Calculations on MgGeN₂ in P3m1 (ε_biax = -2.25% in the (0001) plane) with PBEsol (remark: doubtful) yield a shortest N–X distance (X in the first shell) of 1.767 angstrom.
Experimentally, unstrained Fe0.75Pt0.25 (alloy, Fm-3m) has a saturation moment per atom of 2.2 μB (magnetization). With TPSS, we obtain for L12 Fe₃Pt ([001] axis strained by +2%, remaining dimensions unchanged) a magnetic moment per atom of 2.12 μB per atom.
When CaSnO3 (Pm-3m) at ambient pressure is measured, the volume is 10.97 Å³/atom (diffraction). With PBEsol, we obtain for CaSnO₃ in R3m (under an applied pressure of 16 GPa) a volume of 12.1 Å3/atom.
Calculations on MgCd₂ZnO₄ in Amm2 with PBEsol yield a volume of 13.9 Å3/atom.
With HSE06, we obtain for a nanosheet of HfZrS₄ (biaxial in-plane strain ε = +3%) a calculated minimum vertical band gap of 2.328 eV.
With PBEsol, we obtain for Ga₂AlSb₃ in P3m1 (remark: doubtful: the gap is so narrow that the bands may be inverted) a mh* (harmonic average over directions) of 0.050 m_0.
Calculations on BiSb₃SeTe₅ in Cm (ε_biax = +0.8% in the (010) plane) with PBE+D3(BJ) yield an E_strained − E_unstrained of 0.925 meV/atom and an average in-plane stress (tensile positive) of 0.587 GPa.
With PBE, we obtain for K3P in P63/mmc (+3.6% shear strain between [1-100] and [0001]) an E_strained − E_unstrained of 0.754 meV/atom and a shearing stress (τ) of 0.187 GPa.